Simulation summary

monoclinic Sc2In2P3F3 (space group C2) / HSE06 / E_f -1.83 eV per atom
monoclinic CsTlIn2ICl3 (space group Cm) / PBEsol / electron band mass 0.71 mₑ
rhombohedral Sc2GeCl2 (space group R-3m), on the lattice of Y2GeCl2 / vdW-DF3-opt2 / calculated E_gap 0.34 eV
hexagonal TaCu5 (space group P-62m) / HSE06 / calculated E_gap 0.00 eV
trigonal Hg6S2SeTe3 (space group P3m1) / r2SCAN (remark: doubtful) / c lattice constant 21.95 Å
cubic BaTiS3 (space group Pm-3m) / TM / density of states N(E) averaged over approximately E_F ± 0.2 eV 0.206 states/eV per atom
triclinic Ag2CuPO4 (space group P1), +1.6% uniaxial strain along [001], other dimensions held / LAK / m_h* (harmonic average over directions) 2.900 mₑ
tetragonal BeCo2Si (space group P4/mmm) / vdW-DF2 / V/N 10.1 Å^3/atom
MoZn (space group I4/mmm) / PBEsol / density of states N(E) averaged over approximately E_F ± 0.2 eV 0.383 states/eV per atom
trigonal WMo3S4Se2Te2 (space group P3m1) / HSE06+D3(BJ) / calculated E_gap 0.00 eV
orthorhombic V5Rh6Ni (space group Immm) / PBEsol / calculated E_gap 0.00 eV
Al3SbAs2 (space group P-3m1), P-3m1 order with 33% unlike pairs / PBEsol / calculated E_gap 0.00 eV
tetragonal Zn2GeSiAs4 (space group I-42m) / r2SCAN (remark: doubtful: the gap is so narrow that the bands may be crossed or inverted) / calculated E_g^dir 0.147 eV
CaMg2La (space group Fm-3m) / PBEsol+SOC / density of states N(E) averaged over approximately E_F ± 0.2 eV 0.992 states/eV per atom
monoclinic RuCuAl4 (space group C2/m), -1.5% uniaxial strain along [100] / r2SCAN / unit-cell parameter a 8.737 Å / lattice parameter b 3.188 Å / c lattice constant 6.322 Å / density 5.491 g/cm3 / average nearest-neighbour interatomic distance 2.585 Å / smallest first-neighbour distance of copper 2.562 Å
rhombohedral Rb5AgAs2 (space group R-3m) / PET-OMat-S+D3(BJ) (machine-learned potential) (remark: without LO-TO splitting) / highest phonon wavenumber at q = 0 (without LO–TO splitting) 200 cm⁻¹
triclinic C22H10Cl4N2 (space group P-1), at 3 GPa / LDA / electron band mass 1.40 mₑ
Rb4AuI2Cl (space group P-1) / r2SCAN / electron band mass 0.80 mₑ
Ga3AlPAs3 (space group P3m1) / WC (remark: doubtful: it includes the strain energy of another functional's geometry) / E_f -0.36 eV per atom
rhombohedral Ga4Al2PSb5 (space group R3) / HSE06 / calculated E_g^dir 0.677 eV
super-tetragonal BiFeO3 / B3PW91 / largest single-site spin moment (m_max) 4.026 Bohr magnetons; vs experimental value: BiFeO3 (R3c): ordered moment 3.75 μB (for Fe)
tetragonal WFeCo6 (space group I4/mmm), on the lattice of WFeIr6 / PBEsol / v_L (polycrystal) 3.454 km/s / S-wave velocity of the polycrystalline material 2.377 km/s / elastic Debye temperature θ_D 320.1 K
rhombohedral Y3C2 (space group R-3m), at 0.5 GPa / PET-OMAD-S (machine-learned potential) / V/N 20.4 Å^3/atom
trigonal Cd4HgZnTe6 (space group P3m1), +3% uniaxial strain along [0001] / PET-OMat-S (machine-learned potential) / V/N 35.9 Å^3/atom
MnPtCoSn (space group F-43m) / PBEsol (remark: without LO-TO splitting) / highest phonon wavenumber at q = 0 (without LO–TO splitting) 197 cm⁻¹
tetragonal Ag2GaAsSe4 (space group I-4) / PBEsol / calculated E_g^dir 1.048 eV
orthorhombic Cs2ZnS2 (space group Ibam), on the lattice of Rb2ZnS2 / PBEsol (remark: doubtful) / m_h* (harmonic average over directions) 1.741 mₑ
monoclinic HfZrTi4Mo2C6 (space group Pm) / r2SCAN / net magnetic moment μ 0.22 μB per atom
monoclinic wolframite ScNbO4 / evGW@r²SCAN / calculated E_gap 5.99 eV; vs experimental value: band gap 4.8 eV (monoclinic wolframite-type, powder, UV-vis diffuse reflectance)
monoclinic VTe2, +3.6% shear strain between [100] and [010] / LDA / density of states N(E) averaged over approximately E_F ± 0.2 eV 0.605 states/eV per atom
Cu5Ir (space group P4/mmm) / HLE17 / density of states N(E) averaged over approximately E_F ± 0.2 eV 0.570 states/eV per atom
orthorhombic Ti2Cu3Ni (space group Cmmm) / PBEsol / V/N 12.7 Å^3/atom